Simulation summary

| crystal | symmetry | system | method | remark | result | experiment |
|---|---|---|---|---|---|---|
| cubic zirconium(IV) carbide | - | Hf substitutional on Zr, on 1 of 16 sublattice sites | DFT (LDA) | - | electronic density of states near the Fermi level (within about 0.4 eV) 0.159 states/eV per atom | - |
| In2SbBi | P4mm | - | PBE+D3(BJ) | - | atomic volume 28.4 Å3/atom | - |
| TiO2 (titanium(IV) oxide) | P6_222 | - | DFT (PBEsol) | - | unit cell dimension a 5.706 Å; length of lattice vector c 6.267 Å | - |
| 3R-calcium disilicide(10-11) surface | - | 9.7-Å-thick slab | DFT (PBE) | - | workfunction 3.91 eV | - |
| Co-Cu compound CoCu | C2/m | - | MACE-MPA-0 (machine-learned potential) | - | atomic volume 11.5 Å3/atom | - |
| Ti (titanium) | - | slab model of the (10-10) surface, thickness: approx. 14 Å | DFT (LDA) | - | electronic density of states near the Fermi level (within about 0.2 eV) 1.243 states/eV per atom | - |
| Gd-Y compound GdY | P-6m2 | - | DFT (PBEsol) | - | atomic volume 31.1 Å3/atom | - |
| Ni2Sr2SiGe | Pmm2 | - | PET-OMat-S (machine-learned potential) | - | shear modulus (VRH average) 25.86 GPa; VRH-averaged elastic modulus E 68.13 GPa | - |
| monoclinic HfO2 | P21/c | (001) surface, 7.9 Å film | DFT (PBE) | - | γ_surf 1.27 J m-2 | - |
| Sc3Sb5Te12 | - | 2D form | WC | doubtful: it includes the strain energy of another functional's geometry | enthalpy of mixing from the two-dimensional end members Sc2Te3 and Sb2Te3 of the same structure type -3.633 meV/atom | - |
| ZnMg3S2Se2 | Fmm2 | - | DFT (PBEsol) | - | atomic volume 23.4 Å3/atom | - |
| Al2GaNAs2 | Imm2 | - | PET-OMAD-S (machine-learned potential) | - | E_f -0.46 eV per atom | - |
| ilmenite-type lithium metaniobate | - | - | r2SCAN+D3(BJ) | - | atomic volume 10.9 Å3/atom | volume = 11.26 Å³/atom (diffraction) |
| Hf4Zn2CaSnO12 | Immm | - | SevenNet-l3i5 (machine-learned potential) | - | E_f -2.75 eV per atom | - |
| WC-type MoN | P-6m2 | (11-20) surface, 8.5 Å film | DFT (LDA) | doubtful: it includes the strain energy of another functional's geometry | γ_surf 2.57 J m-2 | - |
| antifluorite dipotassium selenide(111) surface | - | 17.2-Å-thick slab | DFT (PBE) | - | computed E_g (direct) 2.327 eV | - |